{"compound": "TiIrAl", "space_group": "P3m1, No. 156", "method": "PET-OMat-S (machine-learned potential)", "GH [GPa]": 65.33, "Young's modulus (Voigt–Reuss–Hill average) [GPa]": 169.9, "stiffness matrix element C11 [GPa]": 248.2, "stiffness matrix element C12 [GPa]": 63.13, "stiffness matrix element C13 [GPa]": 93.63, "stiffness matrix element C33 [GPa]": 291.3}
{"compound": "zinc-blende GaP", "space_group": "F-43m", "method": "DFT (PBE)", "GH [GPa]": 51.30, "Young's modulus (Voigt–Reuss–Hill average) [GPa]": 125.7, "stiffness matrix element C11 [GPa]": 124.8, "stiffness matrix element C12 [GPa]": 52.04, "stiffness matrix element C44 [GPa]": 64.57, "observed": "shear modulus 56.5 GPa, Young's modulus 139 GPa (polycrystal, 298 K), C11 140.5 GPa (quoted from Yogurtcu et al. 1981), C12 62.5 GPa (cubic, single crystal), C44 70.47 GPa (single crystal, 300 K)"}
{"compound": "InBSb2", "space_group": "P-4m2, No. 115", "method": "PET-OMat-S (machine-learned potential)", "GH [GPa]": 22.32, "Young's modulus (Voigt–Reuss–Hill average) [GPa]": 59.03, "stiffness matrix element C11 [GPa]": 74.85, "stiffness matrix element C12 [GPa]": 38.00, "stiffness matrix element C13 [GPa]": 46.44, "stiffness matrix element C33 [GPa]": 93.24}
{"compound": "Mg2Ga2O5", "space_group": "P2_1/m, No. 11", "method": "SevenNet-l3i5+D3(BJ) (machine-learned potential)", "GH [GPa]": 47.24, "Young's modulus (Voigt–Reuss–Hill average) [GPa]": 123.4, "Poisson's ratio (Voigt–Reuss–Hill average)": 0.306, "polycrystalline P-wave velocity [km/s]": 6.407, "vt (polycrystal) [km/s]": 3.388, "Debye temperature from elastic wave velocities [K]": 492.2}